When ordered Hf₀.₅Ti₀.₅Si₂ in Amm2 (uniaxial strain ε = +2.4% along [100]) is calculated with PET-OMat-S (machine-learned potential), the volume is 15.5 Å³/atom. When B2 MgAu ((111) in-plane biaxial strain of +3%) is calculated with GGA-PBE, the volume is 18.8 Å³/atom. Experiment gives unstrained MgAu (Pm-3m) a volume of 17.31 Å³/atom (diffraction). We ran PET-OMat-S+D3(BJ) (machine-learned potential) on InTaC2 in P63mc and found that its volume is 15.3 Å³/atom. We ran PBE+U on CrMoO₅ in P4/n and found that its volume is 12.7 Å³/atom. We ran GGA-PBE on LaPd₂Si₂ in I4/mmm and found that its volume is 18.5 Å³/atom. We ran PET-OMat-S (machine-learned potential) on K₂LiBiCl₆ in P4/mmm and found that its volume is 31.7 Å³/atom. When Hf6V8Fe8Si7 in Fm-3m is calculated with GGA-PBE, the volume is 14.2 Å³/atom. When Sr₂PbSnO₆ in P4/mmm is calculated with DFT-LDA, the volume is 13.9 Å³/atom. We ran CHGNet 0.3.0 (machine-learned potential) on LiMg₆GaO₈ in P4/mmm (uniaxial strain ε = -2% along [110]) and found that its volume is 9.5 Å³/atom. We ran PET-OMat-S (machine-learned potential) on Ti₃AlC₂ in P6₃/mmc and found that its volume is 12.8 Å³/atom. When In₂GaAlP₄ in P3m1 is calculated with SevenNet-0 (machine-learned potential), the volume is 23.5 Å³/atom. When PtCuAl₄ in P4/mmm is calculated with DFT-LDA, the volume is 16.5 Å³/atom. When HfNbO₄ in R-3m ((0001) in-plane biaxial strain of -2%) is calculated with PET-OMat-S (machine-learned potential), the volume is 10.6 Å³/atom. We ran PET-OMat-S+D3(BJ) (machine-learned potential) on β-HGaO₂ in Pmn2₁ and found that its volume is 8.1 Å³/atom. When HGaO2 (Pnma) is measured, the volume is 8.21 Å³/atom (303 K, diffraction). When TiMoAl₂ in P4/mmm is calculated with r2SCAN+rVV10, the volume is 15.5 Å³/atom. When ordered Mg₀.₅Zn₀.₅O in R3m is calculated with PBE+D3, the volume is 12.3 Å³/atom. When β-quartz GeO₂ in P6₂22 is calculated with PET-OMAD-S+D3(BJ) (machine-learned potential), the volume is 16.2 Å³/atom. In experiments on GeO2 (P42/mnm), the volume is 9.22 Å³/atom (diffraction). We ran GGA-PBE on ordered Ge₁.₅Si₁.₅N₄ in C2 (uniaxial strain ε = +1.2% along [100]) and found that its volume is 10.7 Å³/atom. When Nb₇V in P2/m is calculated with GGA-PBEsol, the volume is 17.0 Å³/atom. When Ni3Sn2Bi2 in C2/m (-1% biaxial strain in the (010) plane) is calculated with GGA-PBEsol, the volume is 18.7 Å³/atom. We ran r2SCAN meta-GGA on Ta3W2Cr3N4 in P4mm and found that its volume is 11.3 Å³/atom. When TiCoSi in P-62m (-1% uniaxial strain along [1-100]) is calculated with MACE-MPA-0 (machine-learned potential), the volume is 12.9 Å³/atom. We ran GGA-PBEsol on Tl₅GaBi₆ in I4/mmm and found that its volume is 29.0 Å³/atom. We ran GGA-PBE on Ga₂AlNAs₂ in P3m1 ((0001) in-plane biaxial strain of -0.75%) and found that its volume is 19.2 Å³/atom. When Nd₂NiO₄ in Fmmm (at 5 gigapascals) is calculated with rigid-ion Morse (force field), the volume is 13.0 Å³/atom. As measured, Nd2NiO4 (Cmce) at ambient pressure has a volume of 12.98 Å³/atom (diffraction). We ran r2SCAN+D4 on CuSiO₃ in Pmn2₁ (at 0.5 gigapascals) and found that its volume is 11.7 Å³/atom. As measured, CuSiO3 (R-3) at ambient pressure has a volume of 15.50 Å³/atom (diffraction). We ran r2SCAN meta-GGA on A15 V₃As ((110) in-plane biaxial strain of +1%) and found that its volume is 13.2 Å³/atom. We ran GGA-PBE on InGaNSb in R3m ((10-10) in-plane biaxial strain of +2.4%) and found that its volume is 23.0 Å³/atom. We ran GGA-PBE on Cu₂OSe in P-4m2 ((001) in-plane biaxial strain of -1.6%) and found that its volume is 15.3 Å³/atom. We ran PET-OMat-S (machine-learned potential) on wurtzite BP in P6₃mc ((0001) in-plane biaxial strain of -0.5%) and found that its volume is 11.7 Å³/atom. Experimentally, unstrained BP (F-43m) has a volume of 11.77 Å³/atom (diffraction). When W₃GeSi₅ in Cm ((010) in-plane biaxial strain of -1%) is calculated with GGA-PBEsol, the volume is 13.4 Å³/atom. When CdZnSSe in P3m1 ((0001) in-plane biaxial strain of +0.75%) is calculated with GGA-PBEsol, the volume is 23.8 Å³/atom.